PBEsol gives Mg4Ta2Pd3Pt3 [P4/mmm] (1 + 1 superlattice) a volume of 15.6 Å³/atom.
PET-OMAD-S (machine-learned potential) predicts that CdMgSeTe [P4/mmm] (superlattice with 3/3 periodicity) has a volume of 24.1 Å³/atom.
r2SCAN predicts that GeNbO4 [P-42_1m] (superlattice with 2/2 periodicity) has a volume of 10.7 Å³/atom.
PBEsol gives Al2CaPd4Sr [P2_1/m] (superlattice with 2/2 periodicity) a volume of 20.5 Å³/atom.
HSE06 gives Ge2Hf3NZr3 [P-31m] (superlattice with 2/2 periodicity) a volume of 20.0 Å³/atom.
PBEsol predicts that Ag2AsBaSb [I4mm] (superlattice with 1/1 periodicity) has a volume of 24.5 Å³/atom.
Experimentally, B2Lu (P6/mmm) has a volume of 11.26 Å³/atom (diffraction). HSE12s gives AlB2-type B2Lu a volume of 11.2 Å³/atom.
LDA gives Co4GaMn2Si [P4/mmm] (superlattice with 1/1 periodicity) a volume of 10.7 Å³/atom.
HSE06 predicts that O8Si2TiZr [I-4m2] (superlattice with 1/1 periodicity) has a volume of 10.3 Å³/atom.
r2SCAN gives NbMo3 [P4/mmm] a volume of 16.2 Å³/atom.
r2SCAN gives AuCdCu2Sc4 [R-3m] a volume of 18.9 Å³/atom.
MACE-MPA-0 (machine-learned potential) gives CoMoNi3 [Cm] a volume of 11.7 Å³/atom.